Calculated properties

## Ba2TiSnO6 [Pmm2], +0.75% biaxial strain in the (001) plane
GGA-PBE results
lattice constant a: 4.129 Å
lattice constant b: 8.201 Å
lattice constant c: 4.152 Å
density: 6.345 g/cm³
mean distance to the nearest neighbour: 2.153 Å
shortest distance from Ti to its first shell of neighbours: 1.817 Å

## 3R-CuAlO₂
GGA-PBE results
lattice constant a: 2.882 Å
lattice constant c: 17.12 Å
density: 4.957 g/cm³
mean distance to the nearest neighbour: 1.895 Å
expt.: a = 2.854, c = 16.926 Å (delafossite, single crystal, hexagonal setting, single-crystal X-ray diffraction), density = 5.104 g/cm³ (rhombohedral, X-ray)

## FeNbS₄ [P-6m2]
PBE+D3(BJ) results
lattice constant a: 3.230 Å
lattice constant c: 11.37 Å
density: 4.476 g/cm³
mean distance to the nearest neighbour: 2.365 Å

## CSi₇ [R3]
GGA-PBEsol results
lattice constant a: 8.752 Å
lattice constant c: 5.629 Å
density: 2.783 g/cm³
mean distance to the nearest neighbour: 2.078 Å
shortest distance from C to its first shell of neighbours: 1.904 Å
longest distance from C to its first shell of neighbours: 1.981 Å

## Pb2Sn4S3Se3 [P2/m]
GGA-PBEsol results
lattice constant a: 7.236 Å
lattice constant b: 4.176 Å
lattice constant c: 10.21 Å
density: 6.577 g/cm³
mean distance to the nearest neighbour: 2.938 Å
β of the conventional cell: 90.04 °

## KRbMn₂O₃ [R-3m], under 3 GPa pressure
GGA-PBE results
lattice constant a: 5.944 Å
lattice constant c: 14.53 Å
density: 3.165 g/cm³
mean distance to the nearest neighbour: 2.163 Å
mean distance from the Mn site to its 3 nearest neighbours: 1.840 Å

## Ba₃ZrHf₂O₉ [P4/mmm], ε_biax = +0.5% in the (001) plane
GGA-PBEsol results
lattice constant a: 4.179 Å
lattice constant c: 12.45 Å
density: 7.672 g/cm³
mean distance to the nearest neighbour: 2.251 Å
shortest distance from O to its first shell of neighbours: 2.064 Å
longest distance from O to its first shell of neighbours: 2.093 Å

## TlGaPAs [Pmm2]
GGA-PBEsol results
lattice constant a: 4.080 Å
lattice constant b: 4.122 Å
lattice constant c: 5.893 Å
density: 6.366 g/cm³
mean distance to the nearest neighbour: 2.467 Å

## ordered PbS₀.₅Se₀.₅ [P4/mmm], under 1 GPa pressure
r²SCAN results
lattice constant a: 4.276 Å
lattice constant c: 6.043 Å
density: 7.897 g/cm³
mean distance to the nearest neighbour: 3.022 Å
shortest distance from Se to its first shell of neighbours: 3.022 Å
longest distance from Se to its first shell of neighbours: 3.023 Å

## Na₂MnNb₂O₇ [Cmcm]
PBE+U results
lattice constant a: 19.83 Å
lattice constant b: 5.459 Å
lattice constant c: 5.732 Å

## YCrGe3 [P63/mmc], no spin
GGA-PBEsol results
lattice constant a: 6.040 Å
lattice constant c: 5.438 Å
density: 6.936 g/cm³
mean distance to the nearest neighbour: 2.555 Å

## corundum-type In2O3 [R-3c], -1% biaxial strain in the (0001) plane
GGA-PBEsol results
lattice constant a: 5.452 Å
lattice constant c: 14.68 Å
density: 7.320 g/cm³
mean distance to the nearest neighbour: 2.119 Å
shortest distance from In to its first shell of neighbours: 2.119 Å
longest distance from In to its first shell of neighbours: 2.248 Å
expt.: unstrained In2O3 (α, corundum, R-3c): a = 5.487, c = 14.51 Å, density = 7.3115 g/cm³

## Ga₃N₂P [P6₃mc], under 6 GPa pressure
GGA-PBEsol results
lattice constant a: 3.333 Å
lattice constant c: 16.73 Å
density: 5.534 g/cm³
mean distance to the nearest neighbour: 1.990 Å
shortest distance from P to its first shell of neighbours: 2.202 Å
longest distance from P to its first shell of neighbours: 2.314 Å

## SrInCoO₄ [P-6]
PBE+U results
lattice constant a: 9.636 Å
lattice constant c: 3.327 Å

## ordered Sn₂Si₀.₅Ge₀.₅N₄ [Pm]
r²SCAN results
lattice constant a: 8.494 Å
lattice constant b: 3.273 Å
lattice constant c: 8.536 Å
density: 5.508 g/cm³
mean distance to the nearest neighbour: 1.891 Å
β of the conventional cell: 119.1 °

## ordered InAs₀.₂₅Sb₀.₇₅ [P-4m2], under 1 GPa pressure
GGA-PBE results
lattice constant a: 4.595 Å
lattice constant c: 12.87 Å
density: 5.497 g/cm³
mean distance to the nearest neighbour: 2.790 Å
shortest distance from In to its first shell of neighbours: 2.715 Å
longest distance from In to its first shell of neighbours: 2.837 Å

## AuCo₂Sn [P-6m2], nonmagnetic calculation
GGA-PBEsol results
lattice constant a: 3.917 Å
lattice constant c: 4.779 Å
density: 11.34 g/cm³
mean distance to the nearest neighbour: 2.437 Å

## ordered InP₀.₂₅As₀.₂₅Sb₀.₅ [Ama2]
LDA results
lattice constant a: 8.776 Å
lattice constant b: 8.780 Å
lattice constant c: 12.34 Å
density: 5.648 g/cm³
mean distance to the nearest neighbour: 2.607 Å

## K2AgSbBr6 [Fm-3m], at 1 GPa
r²SCAN results
lattice constant a: 11.00 Å
density: 3.929 g/cm³
mean distance to the nearest neighbour: 2.970 Å
shortest distance from Ag to its first shell of neighbours: 2.738 Å
longest distance from Ag to its first shell of neighbours: 2.738 Å
change in volume: -3.426 %

## Ti₂W₃ [C2/m]
GGA-PBEsol results
lattice constant a: 13.02 Å
lattice constant b: 4.425 Å
lattice constant c: 2.743 Å
density: 13.76 g/cm³
mean distance to the nearest neighbour: 2.687 Å
β of the conventional cell: 98.76 °

## Ni4ZnO5 [Immm], +1% biaxial strain in the (001) plane
GGA-PBE results
lattice constant a: 3.039 Å
lattice constant b: 4.281 Å
lattice constant c: 14.86 Å
density: 6.530 g/cm³
mean distance to the nearest neighbour: 2.103 Å
shortest distance from Ni to its first shell of neighbours: 2.093 Å

## ZrTi₂N₃ [Immm]
GGA-PBE results
lattice constant a: 3.092 Å
lattice constant b: 4.397 Å
lattice constant c: 9.286 Å
density: 6.023 g/cm³
mean distance to the nearest neighbour: 2.143 Å
shortest distance from Ti to its first shell of neighbours: 2.115 Å

## SnSi₆C₇ [I-4m2], ε_biax = +2% in the (001) plane
GGA-PBE results
lattice constant a: 3.225 Å
lattice constant c: 31.02 Å
density: 3.823 g/cm³
mean distance to the nearest neighbour: 1.940 Å
shortest distance from C to its first shell of neighbours: 1.910 Å
longest distance from C to its first shell of neighbours: 2.142 Å

## gray tin (Sn), under 2 GPa pressure
r²SCAN results
lattice constant a: 6.477 Å
density: 5.805 g/cm³
mean distance to the nearest neighbour: 2.804 Å
shortest distance from Sn to its first shell of neighbours: 2.804 Å
longest distance from Sn to its first shell of neighbours: 2.804 Å
change in volume: -4.115 %
expt.: Sn (Fd-3m) at ambient pressure: a = 6.489 Å (298 K, semiconducting form); Sn (grey tin, Fd-3m) at ambient pressure: density = 5.75 g/cm³ (293 K)